DFT results

PET-MAD-S 1.6 (machine-learned potential) gives Ag2ZnSnTe4 (space group I-42m) an average volume per atom of 32.3 Å^3/atom. SevenNet-0 (machine-learned potential) predicts that Ag1 Ga5 Ta2 (space group P4/mmm) has an average volume per atom of 16.6 Å^3/atom. mBEEF gives Cu2 Mg1 S4 Si1 (space group I-42m) (biaxially strained by +0.75% in the (001) plane) an average volume per atom of 18.8 Å^3/atom. As measured, unstrained Cu2 Mg1 S4 Si1 (Pmn21) has a volume of 18.83 Å³/atom (293 K, diffraction). LDA gives Au1 Ca2 Pd1 (space group Fm-3m) an average volume per atom of 20.8 Å^3/atom. HSE06 predicts that Ca1 S3 Sn2 (space group I4/mmm) has an average volume per atom of 24.3 Å^3/atom. PBE0-1/3 gives In2O3 (space group Pbcn) an average volume per atom of 12.1 Å^3/atom. As measured, In2O3 (R-3c) has a volume of 12.61 Å³/atom (diffraction). WC gives Ca1 Se2 Sn1 Sr2 Te2 (space group P2/m) an average volume per atom of 31.1 Å^3/atom. r²SCAN predicts that InAl2BN4 (space group P-42m) (at 10 GPa) has an average volume per atom of 9.8 Å^3/atom. optB88-vdW predicts that Ag1 In1 (space group P6_3/mmc) has an average volume per atom of 23.5 Å^3/atom. r²SCAN gives F8 In1 Pd2 (space group C2/m) (uniaxially strained by +1% along [010]) an average volume per atom of 13.7 Å^3/atom. MACE-MPA-0 (machine-learned potential) gives CrB-type yttrium monosilicide an average volume per atom of 21.7 Å^3/atom. r2SCAN+rVV10 predicts that Al2 Be1 Se1 Te3 (space group P1) has an average volume per atom of 27.0 Å^3/atom. r²SCAN gives In2AlGaTe4 (space group C2) an average volume per atom of 35.5 Å^3/atom. r²SCAN predicts that Sc2In2AlN5 (space group R3m) has an average volume per atom of 11.3 Å^3/atom. HSE06+D3(BJ) gives As1 F1 O1 (space group Pna2_1) (uniaxially strained by +3% along [001]) an average volume per atom of 17.3 Å^3/atom. PET-OMAD-S (machine-learned potential) gives Na3As-type trilithium phosphide an average volume per atom of 14.3 Å^3/atom. Measurements on Li3P (P63/mmc) find a volume of 14.63 Å³/atom (167 K, diffraction). r²SCAN gives Mo1 N3 Sc1 (space group Ama2) (biaxially strained by +4.5% in the (100) plane) an average volume per atom of 13.8 Å^3/atom. HSE06 predicts that Ag1 Cu1 O4 V2 (space group P-6m2) (remark: doubtful: it relaxed to a cell whose proportions differ from the given one's by over 8%) has an average volume per atom of 11.9 Å^3/atom. LAK predicts that B4 Ta2 Ti1 (space group Immm) has an average volume per atom of 10.3 Å^3/atom. PET-MAD-S 1.6 (machine-learned potential) gives Y3Zr3SbAs5 (space group Cm) an average volume per atom of 23.0 Å^3/atom. r2SCAN+rVV10 gives Au1 Cu1 Pd1 Sn2 (space group P3m1) an average volume per atom of 18.9 Å^3/atom. WC predicts that In2SbP (space group P-4m2) has an average volume per atom of 29.8 Å^3/atom. AM05 predicts that Ag3 Pd5 (space group Cmmm) (uniaxially strained by -0.8% along [010]) has an average volume per atom of 15.2 Å^3/atom. HISS predicts that Cu2 Ge1 Hg1 S2 Te2 (space group C2) has an average volume per atom of 23.9 Å^3/atom.